Simulation summary

Task: estimate the HSE06 result for Cs<sub>2</sub>RbAu<sub>3</sub>As<sub>2</sub> in R-3m.
Answer: theoretical bandgap energy 1.8 eV

Q: What does r2SCAN+D4 give for La<sub>2</sub>Cd<sub>3</sub>O<sub>2</sub>Br<sub>8</sub> in P-3m1?
A: The theoretical bandgap energy is 3.6 eV.

Q: What does HSE06 give for Li<sub>2</sub>BaGeS<sub>4</sub> in I-42m?
A: The theoretical bandgap energy is 3.2 eV.
As measured, it has a band gap of 3.66 eV (powder).

Task: estimate the r²SCAN result for Li<sub>7</sub>Zn<sub>13</sub> in R3 (NSP calculation).
Answer: theoretical bandgap energy 0.0 eV

Task: estimate the HSE06 result for Li10Zn2O7 in P-1.
Answer: theoretical bandgap energy 5.1 eV

Task: estimate the r2SCAN+rVV10 result for K3Zn2F7 in I4/mmm.
Answer: theoretical bandgap energy 4.9 eV

Task: estimate the r2SCAN+U result for CrTiO4 in Pmmm.
Answer: theoretical bandgap energy 0.0 eV

Q: What does PBE give for double perovskite LiLa<sub>2</sub>IrO<sub>6</sub>?
A: The theoretical bandgap energy is 0.0 eV.